First-principles data

crystal & space group & system & observed & functional & remark & workfunction [eV] \\
\hline
Ge1 Sb2 Se4 & - & Sn-on-Sb substitution (site 2 of 2) in a sheet, substitution level 1/8 & - & GGA-PBEsol & doubtful & 5.48 \\
Ti4CN & Cmmm & (100) surface, 3.5 Å film & - & r²SCAN & - & 3.79 \\
cubic Fe1 W3(110) surface & Fm-3m, cubic & 6.5 Å slab & - & GGA-PBEsol & - & 4.88 \\
orthorhombic Br2 Cr2 I1 Sb1 & Pmm2, orthorhombic & nanosheet, layer count 2 & - & rev-vdW-DF2 & doubtful & 5.40 \\
ThCr2Si2-type SrCo$_{2}$P$_{2}$(101) surface & I4/mmm, tetragonal & 3.5 Å slab & - & DFT-LDA & - & 4.79 \\
Ge2SiC & Pmn21 & (100) surface, 7.7 Å film & - & GGA-PBEsol & - & 4.70 \\
rhombohedral C2 Ti1 W1(11-20) surface & R-3m, rhombohedral & 6.1 Å slab & - & GGA-PBEsol & - & 4.28 \\
tetragonal Al1 Nb1 Ru2(110) surface & P4/mmm, tetragonal & 6.5 Å slab & - & DFT-LDA & - & 4.91 \\
MnP-type PdGe & Pnma & (010) surface, 5.3 Å film & - & GGA-PBE & - & 4.26 \\
Ca1 Si1 & - & (001)-oriented film, ~10 Å thick, outermost Ca replaced by Sr & - & GGA-PBEsol & - & 2.82 \\
Hg2As3I & C2/c & (001) surface, 12.5 Å film & - & GGA-PBE & - & 4.41 \\
monoclinic Co1 Os1 Sb4(110) surface & P2/m, monoclinic & 11.3 Å slab & - & GGA-PBEsol & - & 4.58 \\
tetragonal Fe2 La1 Si2(100) surface & I4/mmm, tetragonal & 8.1 Å slab & - & GGA-PBE & doubtful & 4.11 \\
β-Co(001) surface & - & 8.7 Å slab & Co (fcc, Fm-3m): work function 5 eV & GGA-PBE & - & 4.68 \\
monoclinic Mo1 S4 Ti1 & Cm, monoclinic & nanosheet, layer count 2 & - & DFT-LDA & - & 6.39 \\
trigonal B2 C1 Te1 & P3m1, trigonal & nanosheet, layer count 5 & - & vdW-DF2 & doubtful & 2.74 \\
tetragonal As1 Si1 Ta1(100) surface & P4/nmm, tetragonal & 5.2 Å slab & - & DFT-LDA & - & 4.93 \\
orthorhombic Mo1 W1(010) surface & Imma, orthorhombic & 8.9 Å slab & - & GGA-PBEsol & - & 4.86 \\
hexagonal Hf1 Mo1 N2(11-20) surface & P-6m2, hexagonal & 9.0 Å slab & - & GGA-PBEsol & - & 2.95 \\
B1 InN(001) surface & - & 9.4 Å slab & - & GGA-PBE & doubtful & 4.28 \\
tetragonal Ge1 Si2 Sn1(110) surface & P4/mmm, tetragonal & 13.6 Å slab & - & r²SCAN & - & 4.50 \\
Al1 Cu1 & - & (11-20)-oriented film, around 8 Å thick, {110} surface in the parent cubic setting & - & r²SCAN & - & 4.54 \\
CaF2-type PtAl$_{2}$(110) surface & - & 16.8 Å slab & - & GGA-PBEsol & - & 4.59 \\
Pt1 S1 Se5 Sn2 & - & In-on-Sn substitution (next to 1 S and 5 Se) in a sheet, 25% In-doped & - & GGA-PBEsol & doubtful & 5.88 \\
hexagonal Fe1 Ni1 Rh2(11-20) surface & P-6m2, hexagonal & 6.5 Å slab & - & GGA-PBEsol & doubtful & 4.64 \\
FeB-type TiSi(010) surface & - & 5.4 Å slab & - & GGA-PBEsol & - & 4.16 \\
orthorhombic Hf1 N3 Zr2(001) surface & Immm, orthorhombic & 9.6 Å slab & - & GGA-PBE & - & 2.69 \\
VO$_{2}$(R) & - & (100)-oriented surface, 4.5 Å slab & VO2 (P21/c): work function 4.81 eV & r²SCAN & - & 5.75 \\
monoclinic Au1 Bi2 Pd1 Sn6(001) surface & P2, monoclinic & 11.7 Å slab & - & DFT-LDA & - & 4.12 \\
alpha-SrSi$_{2}$(001) surface & - & 9.7 Å slab & - & GGA-PBE & - & 3.57 \\
ReSTe & F-43m & (001) surface, 15.0 Å film & - & GGA-PBEsol & - & 4.76 \\
TaS2 & R-3m & sheet, 1 layer & TaS2 (P63/mmc): work function 5.6 eV & DFT-LDA & - & 5.31 \\